Compound	Symmetry	System	Theory	Remark	Result	observed
tetragonal GaIn2P3	I-4m2	-	SCAN	doubtful: it includes the strain energy of another functional's geometry	formation enthalpy -0.36 eV atom⁻¹	-
Heusler-type Mn3Si	-	(110) facet, 6.0 Å film	DFT (PBE)	-	average DOS within approximately ±0.2 eV of the Fermi level 1.187 states/eV per atom; spin polarization P close to the Fermi level 9.30 %; maximum atom-resolved spin moment 2.135 Bohr magnetons	-
monoclinic AlB5As6	Pm	neutral As-site vacancy (VAs) (site 4 of 6), 24-atom cell	HSEsol	-	theoretical widest DOS gap near the Fermi level E_F 0.277 eV; theoretical electronic gap between occupied and empty levels 0.000 eV	-
fcc Ru	-	Al at a substitutional site (AlRu), 1 in 27	DFT (PBEsol)	doubtful: it includes the strain energy of another functional's geometry	substitution energy -0.90 eV	-
monoclinic InSc5N6	C2/m	(100) facet, 9.6 Å film	HSE03	-	theoretical direct band gap 1.525 eV	-
WP2	Cmc21	(010) surface, 16.8 Å film	DFT (LDA)	-	theoretical VBM–CBM gap 0.00 eV	bulk WP2 (Cmc21): band gap 0 eV (a metal, no gap)
α-Bi2O3	P21/c	(010) facet, 8.1 Å film	DFT (r2SCAN)	-	theoretical direct band gap 3.112 eV	bulk Bi2O3 (β, tetragonal, P-421c): band gap 2.58 eV
monoclinic InAlB6N4P4	Pm	-	r2SCAN+D3(BJ)	doubtful	formation enthalpy -0.22 eV atom⁻¹	-
tetragonal ordered Sn0.5Ge0.5O2	I41/a	-	DFT (PBE)	-	a-axis lattice constant 4.866 Å; c-axis length 10.96 Å; crystallographic density D_x 6.533 g cm⁻³; mean NN distance 1.853 Å; shortest interatomic distance 1.803 Å	-
rock-salt HfN	Fm-3m	(110) surface, 6.4 Å film	DFT (PBE)	-	mean NN distance 2.191 Å; slab thickness between the outermost nuclei 4.690 Å; shortest interatomic distance 2.181 Å	-
orthorhombic SnSi2CGe2	Imm2	(100) facet, 7.7 Å film	WC	-	WF 4.72 eV	-
rhombohedral ordered GaP0.4As0.6	R3m	-	DFT (PBEsol)	-	V/N 21.6 Å^3/atom	-
Ga3AlP4	P3m1	neutral Ga-on-Al antisite, 32-atom cell, from the pure elements	SevenNet-l3i5 (machine-learned potential)	-	defect formation energy 0.46 eV	-
NiCuAl	I4mm	Ga substituting for Al, 1 in 9	DFT (PBEsol)	-	substitution energy 0.43 eV	-
CoNiSi4	P4/mmm	Au substituting for Ni, 1 in 4	DFT (r2SCAN)	-	a-axis lattice constant 3.810 Å; c-axis length 5.428 Å; avg. dopant–NN distance (8 neighbors) 2.484 Å; lattice volume change on a per-atom basis 3.955 %	-
rhombohedral NbLiS3	R3c	(11-20) facet, 9.5 Å film	PET-MAD-S 1.6 (machine-learned potential)	-	E_surf 0.32 J/m²	-